PBE run on triclinic Al₄Ga₄Si₃GeO₂₀ (P1) finished: calculated band gap = 3.53 eV
SCAN run on monoclinic ordered Sn₀.₅Ge₀.₅Se (P2₁/m) finished: calculated band gap = 0.66 eV
HSE06 run on trigonal Zn₂SrAs₂ (P-3m1) finished: calculated band gap = 1.09 eV
r²SCAN run on Nb3V3As2 (R32) finished: calculated band gap = 0.00 eV
PBEsol run on SrSi2 (Fddd) finished: calculated band gap = 0.00 eV [experimental value: SrSi2 (P4132): band gap 0.04 eV (infrared optical conductivity)]
LDA run on cubic FeCo₃(111) surface (Pm-3m), 4.0 Å thick film finished: calculated band gap = 0.00 eV
PBEsol run on monoclinic silicon(IV) oxide(010) surface (Cc), 13.1 Å thick film finished: calculated band gap = 1.61 eV [experimental value: bulk SiO2 (quartz, P3121): band gap 9.0 eV (approximate)]
PBEsol run on alpha-elemental tin(111) surface (Fd-3m), 3.8-Å-thick slab passivated with hydrogen finished: calculated band gap = 0.64 eV [experimental value: bulk Sn (Fd-3m): band gap 0 eV (at an unstated temperature)]
rev-vdW-DF2 run on monoclinic SnZrSe₄ (P2/m), nanosheet, 2-layer slab finished: calculated band gap = 0.00 eV
r2SCAN+D3(BJ) run on Cu (Fm-3m), (111) surface, 4.2 Å film finished: calculated band gap = 0.00 eV [experimental value: bulk Cu (Fm-3m): band gap 0 eV (a metal, no gap)]
LDA run on cubic HgPt₃(111) surface (Pm-3m), 11.6 Å thick film finished: calculated band gap = 0.00 eV
PBE run on Be2GaTi3 (P-3m1), (10-10) surface, 14.6 Å film finished: calculated band gap = 0.00 eV
WC run on Pb2SnS2Se (P3m1), (11-20) surface, 6.4 Å film finished: calculated band gap = 0.58 eV
PBEsol run on MgZn3O4 (Cm) finished: calculated band gap = 1.25 eV [experimental value: Mg0.25Zn0.75O (alloy, wurtzite, P63mc): band gap 3.8 eV (film, 300 K, optical absorption)]
r²SCAN run on orthorhombic ordered Mo₀.₇₅W₀.₂₅Si₂ (Immm) finished: calculated band gap = 0.00 eV
r2SCAN+rVV10 run on rhombohedral GeBi₂Te₄ (R3m) finished: calculated band gap = 0.44 eV [experimental value: GeBi2Te4 (R-3m): band gap 0.18 eV]
HSE06 run on rhombohedral CrCl3 (R-3) finished: calculated band gap = 3.83 eV [experimental value: optical gap 1.76 eV (single crystal, low-temperature absorbance)]
HSE06@PBE run on monoclinic Li₂CS₂O (Cc) finished: calculated band gap = 3.03 eV
PBEsol run on orthorhombic ordered Sn₀.₅Ge₀.₅N (Ima2) finished: calculated band gap = 0.70 eV
GW (G0W0@PBEsol) run on tetragonal thallium tetrafluoroaluminate (P4/mmm) finished: calculated band gap = 6.85 eV
HSE03 run on hexagonal ordered In₀.₅Ga₀.₅Te (P6₃mc), nanosheet, 3-layer slab finished: calculated band gap = 0.91 eV
RPBE run on monoclinic Si₂GeO₆ (C2) finished: calculated band gap = 4.96 eV
r²SCAN run on monoclinic NbTi₃CN₃ (Cm) finished: calculated band gap = 0.00 eV
r²SCAN run on tetragonal Ru₂LaAs₂(100) surface (I4/mmm), 4.2 Å thick film finished: calculated band gap = 0.00 eV [experimental value: bulk Ru2LaAs2 (I4/mmm): band gap 0 eV (a metal, no gap)]
PBE run on NiAs-type scandium monotelluride(10-10) surface, 3.5 Å thick film finished: calculated band gap = 0.00 eV
PBE run on monoclinic PtPdRb₄C₄(010) surface (C2/m), 10.7 Å thick film finished: calculated band gap = 0.52 eV
rSCAN run on hexagonal boron monophosphide (P6₃/mmc) finished: calculated band gap = 0.00 eV [experimental value: BP (F-43m): band gap 2.0 eV (300 K)]
PBE run on Zn8S6SeTe (Cm) finished: calculated band gap = 0.97 eV
PBEsol run on SrPdPt (Imma) finished: calculated band gap = 0.00 eV
r²SCAN run on HfNb2TiC4 (C2/m), (010) surface, 7.9 Å film finished: calculated band gap = 0.00 eV
HSE06 run on orthorhombic PdSr₂O₃ (Immm) finished: calculated band gap = 1.86 eV
r2SCAN+D3(BJ)+SOC run on tetragonal Ru₂ThGe₂(100) surface (I4/mmm), 6.4 Å thick film finished: calculated band gap = 0.00 eV